Calculated properties

1. Na2Eu2Ir [P-3m1]: r2SCAN+rVV10 atomic volume 36.0 Å³/atom
2. beta-MoSi2 [P6222]: DFT (r2SCAN) atomic volume 13.3 Å³/atom; vs measured: MoSi2 (I4/mmm): volume 13.42 Å³/atom (diffraction)
3. K₄Na₅Lu₉O₁₈ [P31m]: DFT (r2SCAN) atomic volume 14.1 Å³/atom
4. KBaCa₂Sb₂F [I4mm]: DFT (r2SCAN) atomic volume 30.8 Å³/atom
5. ThZnSbN [P4/nmm]: DFT (r2SCAN) atomic volume 21.2 Å³/atom
6. CuZn₂AlS₄ [Pnma]: B3LYP atomic volume 20.5 Å³/atom
7. Ba₃Pd₈ [P4̄m2]: DFT (r2SCAN) atomic volume 22.3 Å³/atom
8. La₂ThPO₄ [P2/m]: DFT (r2SCAN) atomic volume 18.5 Å³/atom